Sr3LaFe4C4 in I4mm, no. 107 by DFT-HSE06 -> V/N 17.8 Å^3/atom
Cs2SiP2 in Ibam, no. 72 by PET-OMAD-S+D3(BJ) (machine-learned potential) -> V/N 29.8 Å^3/atom; vs measured: volume 32.66 Å³/atom (diffraction)
Ti3Pd5 in P4/mmm, no. 123, under biaxial strain of -1.5% in the (001) plane by MEAM (force field) -> V/N 15.1 Å^3/atom
copper dialuminide in Cmmm, no. 65 by HSE12s -> V/N 14.8 Å^3/atom; vs measured: CuAl2 (I4/mcm): volume 14.96 Å³/atom (diffraction)
CuSi2P3 in Cm, no. 8 by DFT-HSE06 -> V/N 18.0 Å^3/atom
NaLiSe in R-3m, no. 166 by DFT-HSE06 -> V/N 20.6 Å^3/atom
Sr2Ir2InSi in P4mm, no. 99 by PET-MAD-S 1.6 (machine-learned potential) -> V/N 24.6 Å^3/atom
BaAg2SiSe2S2 in Fmm2 by DFT-r2SCAN -> V/N 24.7 Å^3/atom
PbSn4S5 in R-3m, no. 166 by MACE-MPA-0 (machine-learned potential) -> V/N 25.5 Å^3/atom
ScGe2SbSe5 in Cm, no. 8 by ωB97X -> V/N 28.9 Å^3/atom
BaGeAs2O8 in C2/m, no. 12 by DFT-PBEsol -> V/N 13.9 Å^3/atom
Mg2Li in C2/c, no. 15 by DFT-PBEsol -> V/N 21.2 Å^3/atom
Sn5Si7 in Cm, no. 8, at p = 1.5 GPa by DFT-r2SCAN -> V/N 26.8 Å^3/atom
VNbWC3 in I4mm, no. 107 by r2SCAN+SOC -> V/N 10.3 Å^3/atom
AgBi3O6 in P2/m by DFT-HSE06 -> V/N 15.4 Å^3/atom
Sr2ZnO2Cl2 in C2/m, no. 12 by r2SCAN+D3(BJ)-ATM -> V/N 20.1 Å^3/atom
Ca6NiPd2In3 in Cmmm, no. 65 by DFT-HSE06 -> V/N 25.1 Å^3/atom
YAgTe2 in P-421m, no. 113 by DFT-r2SCAN -> V/N 29.9 Å^3/atom
BeCN2 in I-4m2, no. 119 by PET-OMat-S (machine-learned potential) -> V/N 9.6 Å^3/atom
hcp tin by AM05 -> V/N 26.9 Å^3/atom; vs measured: Sn (I41/amd): volume 27.05 Å³/atom (diffraction)
KRhTe2 in P-3m1 by DFT-PBEsol -> V/N 27.6 Å^3/atom
SnSb2O6 in C2/c, no. 15 by PET-OMAD-S (machine-learned potential) -> V/N 12.8 Å^3/atom
ScCuCo2C in P4/mmm, no. 123 by rev-vdW-DF2 -> V/N 11.4 Å^3/atom
Ir7Cd in Fm-3m, no. 225 by SOGGA -> V/N 14.4 Å^3/atom